Within r²SCAN-L, the Mo-Pt-Cu compound MoPt$_3$Cu$_2$ (space group P4/mmm, #123) (under biaxial strain of +1% in the (001) plane) is found to have a DOS within ~0.2 eV of E$_F$ of 0.637 states/eV per atom, a strain energy of 2.574 meV/atom and an average of the two in-plane principal stresses (tension taken as positive) of 1.928 GPa. Within DFT-LDA, 1T-MnTe$_2$ is found to have a DOS within ~0.2 eV of E$_F$ of 0.774 states/eV per atom, an average v$_F$ of 3.227 10⁵ m/s, a spin polarisation near the Fermi level of -52.33 %, a Voigt–Reuss–Hill shear modulus of 26.71 GPa, a Hill-averaged Young's modulus of 67.19 GPa and a c$_{11}$ of 99.19 GPa. Within r2SCAN meta-GGA, rutile TaO$_2$ (space group P4$_2$/mnm, #136) (under biaxial strain of -1.2% in the (110) plane) is found to have a DOS within ~0.2 eV of E$_F$ of 0.340 states/eV per atom, a strain energy of 7.709 meV/atom and an average of the two in-plane principal stresses (tension taken as positive) of -8.668 GPa. Within vdW-DF3-opt2, the Ru-Ag-Cu compound Ru$_3$Ag$_2$Cu$_2$ (space group I4mm, #107) is found to have a DOS within ~0.2 eV of E$_F$ of 0.989 states/eV per atom. L10 CoPt (+2.25% shear deformation between [100] and [001]) was studied in SOGGA, where its DOS within ~0.2 eV of E$_F$ equals 1.086 states/eV per atom, its average v$_F$ equals 3.881 10⁵ m/s, its spin polarisation near the Fermi level equals -60.70 %, its maximum atom-resolved spin moment equals 1.798 μB, its strain energy equals 3.248 meV/atom and its σ$_{shear}$ equals 3.615 GPa. As measured, CoPt (P4/mmm) has an ordered moment of 1.7 μB (for Co, on a powder). Within r2SCAN meta-GGA, the Rh-Au compound Rh$_7$Au (space group Fm-3m, #225) is found to have a DOS within ~0.2 eV of E$_F$ of 1.514 states/eV per atom, a Voigt–Reuss–Hill shear modulus of 123.0 GPa, a Hill-averaged Young's modulus of 318.9 GPa, a c$_{11}$ of 382.5 GPa, a c$_{12}$ of 200.8 GPa and a c$_{44}$ of 150.6 GPa. the titanium niobium nitride Ti$_2$NbN$_3$ (space group Immm, #71) (under biaxial strain of -2% in the (010) plane) was studied in DFT (PBEsol), where its DOS within ~0.2 eV of E$_F$ equals 0.411 states/eV per atom, its strain energy equals 20.42 meV/atom and its average of the two in-plane principal stresses (tension taken as positive) equals -17.46 GPa. the Ta-Pt-Cu compound Ta$_3$Pt$_4$Cu (space group Pmmm, #47) was studied in DFT (PBEsol), where its DOS within ~0.2 eV of E$_F$ equals 0.576 states/eV per atom. the scandium indium sulfide Sc$_2$InS (space group R3m, #160) (+2.25% shear deformation between [0001] and [1-100]) was studied in r2SCAN meta-GGA, where its DOS within ~0.2 eV of E$_F$ equals 0.513 states/eV per atom, its average v$_F$ equals 3.801 10⁵ m/s, its strain energy equals 1.799 meV/atom and its σ$_{shear}$ equals 1.227 GPa. LaMnO3 (space group P4/mbm) was studied in r2SCAN meta-GGA, where its DOS within ~0.2 eV of E$_F$ equals 0.121 states/eV per atom, its spin polarisation near the Fermi level equals 100 % and its maximum atom-resolved spin moment equals 3.537 μB. Experiment gives LaMnO3 (orthorhombic, Pnma) an ordered moment of 3.87 μB (for Mn). Within DFT-LDA, Pb2Cd2SeTe3 (space group I4/mmm) (on the lattice of Sn2Cd2SeTe3) is found to have a DOS within ~0.2 eV of E$_F$ of 0.269 states/eV per atom. the Ta-Pt compound TaPt$_2$ (space group Fd-3m, #227) was studied in HSE06 hybrid DFT, where its DOS within ~0.2 eV of E$_F$ equals 0.782 states/eV per atom.